crystal & space group & case & method & remark & result & lab value \\
\hline
ScGa$_{2}$ & P6/mmm, no. 191 & - & HSE12s & - & softest optical mode frequency at q = 0 (negative if unstable) 52.37 cm⁻¹ & - \\
ordered Cd$_{0.25}$Zn$_{0.75}$O & P$\bar{4}$m2, no. 115 & uniaxial strain ε = +0.5% along [001] & DFT (r2SCAN) & - & volume per atom 13 Å³/atom & - \\
LuTaN$_{2}$O & Ima2, no. 46 & at the lattice parameters of LaTaN$_{2}$O & DFT (r2SCAN) & - & calculated direct gap E$_{g}$,dir 2.358 eV & - \\
ordered BaSi$_{0.5}$Ge$_{0.5}$ & Amm2, no. 38 & - & DFT (PBEsol) & - & longitudinal acoustic velocity (polycrystalline average) 3.431 km s⁻¹; polycrystalline transverse sound velocity 1.921 km s⁻¹; Debye characteristic temperature from elastic data 203.1 K & - \\
gamma-indium monoselenide & - & [1$\bar{1}$00]–[0001] shear strain: +4.5% & HSE06+D3 & without LO-TO splitting & highest-frequency Γ mode without LO–TO splitting 230 cm⁻¹ & unstrained InSe (gamma (layered), R3m): highest zone-centre phonon 227 cm⁻¹ (Raman) \\
Si$_{2}$Br & R$\bar{3}$m, no. 166 & - & r2SCAN+rVV10 & - & softest optical mode frequency at q = 0 (negative if unstable) 46.65 cm⁻¹; mean κ$_{lat}$ (T = 300 K) 13.92 W/m-K; in-plane (⊥ c) lattice thermal conductivity at room temperature 20.31 W/m-K; Tr(κ$_{L}$)/3 at room temperature with zero isotopic mass variance 14.47 W/m-K & - \\
MgPb$_{3}$S$_{4}$ & P3m1, no. 156 & - & HISS & - & volume per atom 31 Å³/atom & - \\
Mg2SiO4 & P-3m1 & +1.2% uniaxial strain along [1-100] & DFT (PBEsol) & - & static ε$_{r}$ 8 & unstrained Mg2SiO4 (olivine, Pnma): static permittivity 6 \\
Rb$_{3}$BAs$_{2}$ & C2/c, no. 15 & at a pressure of 1.5 GPa & evGW@r2SCAN & - & calculated direct gap E$_{g}$,dir 3.288 eV & - \\
carbon subsulfide (C$_{3}$S$_{2}$) & Cmce, no. 64 & at a pressure of 0.5 GPa & optPBE-vdW & - & calculated E$_{gap}$ 1.8 eV & - \\
ordered MgSe$_{0.4}$Te$_{0.6}$ & I$\bar{4}$m2, no. 119 & - & optB88-vdW & - & volume per atom 31 Å³/atom & - \\
silicon carbide (SiC) & Imm2, no. 44 & - & LC-ωPBE & - & calculated E$_{gap}$ 6.4 eV & SiC (6H, P63mc): band gap 3.02 eV (low temperature) \\
SrFe$_{2}$PAs & I4mm, no. 107 & - & TM & - & calculated E$_{gap}$ 0.0 eV & - \\
K2NaBi & F-43m & - & hybrid DFT (HSE06) & - & calculated E$_{gap}$ 0.6 eV & - \\
Mn$_{2}$FeGe & F$\bar{4}$3m, no. 216 & - & rev-vdW-DF2+SOC & doubtful & net magnetization 0.5 Bohr magnetons per atom & - \\
Sc$_{2}$OSeF$_{2}$ & R$\bar{3}$m, no. 166 & - & hybrid DFT (HSE06) & - & density ρ 4.678 g/cm^3; average nearest-neighbor distance ⟨d$_{NN}$⟩ 2.229 angstrom; cell length a 3.680 angstrom; unit-cell edge length c 40.48 angstrom; average distance from the Sc site to its first coordination shell 2.202 angstrom & - \\